Calculated properties

With MACE-MPA-0 (machine-learned potential), we obtain for WNb2Si3C6 [No. 156] (applied [11-20]–[0001] shear of +2.25%) a strain energy Es of -0.054 meV atom⁻¹ and a τ_shear of 0.259 GPa.

With AM05, we obtain for CdTe [P63/mmc] (at 4 GPa) (remark: doubtful) a near-Fermi-level density of states (DOS, window half-width ≈ 0.2 eV) of 0.304 states/eV per atom.

Calculations on CdSn2Zn3O6 [P4mm] with r2SCAN+rVV10 yield a volume per atom of 14.9 Å³ per atom.

Calculations on Ir4La2GeSi3 [No. 115] (under biaxial strain of -3.6% in the (001) plane) with PET-OMat-S (machine-learned potential) yield a volume per atom of 17.5 Å³ per atom.

Calculations on ZrTiNi2Si2 (zirconium titanium nickel silicide) [No. 115] (at the lattice parameters of ZrTiPt2Si2) with PBEsol (remark: doubtful) yield an effective mass of electrons of 0.81 m0.

With rVV10, we obtain for HfNbSe4 [P-3m1] a volume per atom of 24.2 Å³ per atom.

Calculations on Zn5SnS3TeSe2 [No. 8] with r2SCAN yield a ρ_calc of 4.822 g/cm^3, a mean nearest-neighbor separation of 2.387 Å, a unit cell dimension a of 20.95 Å, a b of 3.951 Å, a length of lattice vector c of 6.895 Å and a conventional unit-cell parameter β of 93.39 deg.

In the lab, TiBaO3 (Pm-3m) shows a volume of 13.61 Å³/atom (diffraction). Calculations on cubic TiBaO3 with r2SCAN yield a volume per atom of 12.8 Å³ per atom.

Calculations on Au2Sb3 (gold antimonide) [No. 194] (at the lattice parameters of Au2Bi3) with PBEsol yield a near-Fermi-level density of states (DOS, window half-width ≈ 0.2 eV) of 0.519 states/eV per atom, a C11 of 48.01 GPa, a C12 of 69.77 GPa, a C13 of 47.55 GPa, a C33 of 77.20 GPa and a C44 of -3.19 GPa.

Calculations on BaCrO4 (barium chromium oxide) [No. 88] (ε_[100] = -1.5%, uniaxial) with PBEsol yield a strain energy Es of 0.375 meV atom⁻¹ and a uniaxial stress (+ tensile, − compressive) of -0.401 GPa.

Calculations on La3SnN2 (lanthanum tin nitride) [No. 139] with M06-SX yield a near-Fermi-level density of states (DOS, window half-width ≈ 0.2 eV) of 0.300 states/eV per atom.

With BLYP, we obtain for CuIn5Se6S2 [No. 160] a near-Fermi-level density of states (DOS, window half-width ≈ 0.4 eV) of 0.277 states/eV per atom.

Experiment gives unstrained WN (P-6m2) a volume of 10.23 Å³/atom (diffraction). Calculations on δ-WN [P-6m2] (+3% uniaxial strain along [0001]) with PBEsol yield a volume per atom of 10.2 Å³ per atom.

With PBEsol, we obtain for LiNaGeTeO6 [No. 146] (under biaxial strain of +2% in the (0001) plane) a strain energy Es of 8.681 meV atom⁻¹ and a mean in-plane stress (negative in compression) of 6.097 GPa.

With MACE-MPA-0 (machine-learned potential), we obtain for Nb4W2CoAl intermetallic [No. 166] a Hill shear modulus of 59.58 GPa, a Young's modulus (Voigt–Reuss–Hill average) of 163.0 GPa, a C11 of 297.8 GPa, a C12 of 170.0 GPa, a C13 of 155.1 GPa and a C33 of 296.5 GPa.

Calculations on KWOsO6 [P312] with SCAN (remark: doubtful) yield an effective mass of electrons of 1.43 m0.